* Sc<sub>2</sub>InAlN<sub>4</sub> (Pm, No. 6): r²SCAN lattice parameter along the a axis 5.234 Å, b-axis lattice constant 3.431 Å, c 6.007 Å, theoretical density 4.429 g cm⁻³, ⟨d<sub>NN</sub>⟩ 2.000 Å, ∠(a, c) of the conventional cell 90.14 deg
* CuIn<sub>2</sub> (I4/mcm, No. 140), on the lattice of AuIn2: sX-LDA computed E<sub>g</sub> 0.00 eV
* SrPbFeBiO<sub>6</sub> (F-43m, No. 216): HSE (remark: not the ground state) highest spin magnetic moment among all atomic sites 4.157 μB
* hcp Ir: TM electronic DOS in a window of about ±0.2 eV centered on the Fermi energy 1.167 states/eV per atom, energy relative to the face-centred cubic (fcc) structure 89.67 meV per atom
* Cd<sub>3</sub>Mg<sub>3</sub>S<sub>4</sub>Se<sub>2</sub> (P3m1, No. 156): MACE-MPA-0 (machine-learned potential) C<sub>44</sub> 13.87 GPa, Hill-averaged Poisson ratio 0.354, longitudinal sound velocity v<sub>l</sub> (polycrystalline) 4.304 km/s, shear sound speed (polycrystalline) 2.045 km/s, Debye temperature from elastic wave velocities 231.0 K
* CaLi<sub>2</sub>InS<sub>4</sub> (I-42m, No. 121), on the lattice of CaAg2InS4: PBEsol+SOC electronic DOS in a window of about ±0.2 eV centered on the Fermi energy 0.926 states/eV per atom
* In<sub>6</sub>PSb<sub>5</sub> (P3m1, No. 156), on the lattice of Ga6PSb5: GGA-PBEsol computed E<sub>g</sub> 0.00 eV
* SrRu2BGe2 (P4/mmm): r²SCAN electronic DOS in a window of about ±0.2 eV centered on the Fermi energy 0.336 states/eV per atom, Drude ħω_p (rms average over x, y and z) 3.691 eV, ħω_p,ab 3.619 eV, Drude ħω_p (c-axis component) 3.829 eV, direction-averaged ρλ 18.84 10⁻¹⁶ Ω m², (ρλ)_ab 19.41 10⁻¹⁶ Ω m²
* MgGeP<sub>2</sub>O<sub>8</sub> (C2/m, No. 12), -2% uniaxial strain along [001]: r²SCAN+D3(BJ) V/N 10.1 Å³/atom
* Zn<sub>2</sub>SnSiN<sub>4</sub> (I-4, No. 82), -1% biaxial strain in the (001) plane: r²SCAN strain energy 1.672 meV per atom, mean in-plane stress σ<sub>∥</sub> (positive = tensile) -2.307 GPa
* LiCuTe (F-43m): SG4 hole effective mass (harmonic mean over directions) 0.235 m0, isotropic shear modulus μ (Hill approximation) 22.85 GPa, Young's modulus E in the Hill approximation 60.05 GPa, C<sub>11</sub> 74.46 GPa, C<sub>12</sub> 43.47 GPa
* L12 Pt<sub>3</sub>Cd: rev-vdW-DF2 (remark: doubtful: differences from other cells or methods may come from unequal k-meshes, smearings or other settings) lowest zone-center optical phonon frequency (negative if imaginary) 109.6 1/cm
* Ga<sub>2</sub>Se<sub>2</sub>Te (I4<sub>1</sub>md, No. 109), +0.5% uniaxial strain along [001]: r²SCAN lattice parameter along the a axis 7.336 Å, c 10.88 Å, theoretical density 4.821 g cm⁻³, ⟨d<sub>NN</sub>⟩ 2.456 Å, smallest first-neighbour distance of selenium 2.427 Å, maximum distance from Se to its first-shell neighbors 2.475 Å; vs observed: unstrained Ga2Se2Te (I41md): a = 7.261, c = 10.72 Å (diffraction)
* PdSn2 (Fm-3m): HSE enthalpy of formation -0.45 eV/atom; vs observed: PdSn2 (I41/acd): formation enthalpy = -150 kJ/mol (at 300 K, by direct drop calorimetry)
* LiSr<sub>2</sub>AgO<sub>4</sub> (P4/mmm, No. 123): PET-OMat-S+D3(BJ) (machine-learned potential) (remark: without LO-TO splitting) highest optical phonon frequency at Γ 561 1/cm
* LaSc<sub>2</sub>In<sub>2</sub>Ga (I4/mmm, No. 139): vdW-DF-cx (remark: doubtful: it includes the strain energy of another functional's geometry) ΔH<sub>mix</sub> relative to LaSc<sub>2</sub>In<sub>3</sub> (P4/mmm) and LaSc<sub>2</sub>Ga<sub>3</sub> (P4/mmm) 22.95 meV per atom